Simulation summary

MgNi₂In (space group P6₃/mmc, #194) by OFR2 -> formation energy from the elements -0.17 eV atom⁻¹
lithium niobate-type MgTiO₃, +2% [112̄0] uniaxial strain by HSE06 hybrid DFT -> calculated E_g (direct) 5.275 eV; vs experiment: unstrained MgTiO3 (geikielite, R-3): band gap = 3.7 eV
SiO₂ (space group P6₃22, #182) by Vashishta (force field) -> lowest ω_opt(Γ) (< 0 if imaginary) -95.91 1/cm
KRhSe₂ (space group P3̄m1, #164) by HSE06 hybrid DFT -> formation energy from the elements -0.93 eV atom⁻¹
Cu₂GaAlO₄ (space group Pnnm, #58) by r2SCAN meta-GGA -> formation energy from the elements -1.89 eV atom⁻¹
ErMnCo₄ (space group F4̄3m, #216) by DFT (PBEsol) -> lowest ω_opt(Γ) (< 0 if imaginary) 139.8 1/cm
Ge3C (space group P-3m1) by HSE06 hybrid DFT -> lowest ω_opt(Γ) (< 0 if imaginary) 39.74 1/cm
MgSc₂Pd₃ (space group P4/mmm, #123), at 5 gigapascals by r²SCAN+SOC (remark: doubtful) -> mean density of states in a window of roughly ±0.2 eV centred on E_F 0.449 states/eV per atom
BaMgSi (space group P4/nmm, #129) by r2SCAN meta-GGA -> unit-cell edge length a 4.650 Å, unit-cell edge length c 7.862 Å, density ρ 3.706 g/cm3, average nearest-neighbor distance 3.031 Å; vs experiment: a = 4.61, c = 7.87 Å (diffraction), density = 3.81 g/cm³ (anti-PbFCl type, directly measured density)
Pb₂LaNbO₆ (space group I4/m, #87) by DFT (PBEsol) -> mean atomic volume 15.1 Å³ per atom
Sr₂IrH₅ (space group I4mm, #107), +1.2% [001] uniaxial strain by r2SCAN meta-GGA -> strain energy E_s 0.536 meV atom⁻¹, axial stress under uniaxial loading (tensile positive) 1.031 GPa
ferroelectric LiTaO3 (space group R3c) by DFT (PBEsol) -> mean atomic volume 10.5 Å³ per atom; vs experiment: volume = 10.56 Å³/atom (diffraction)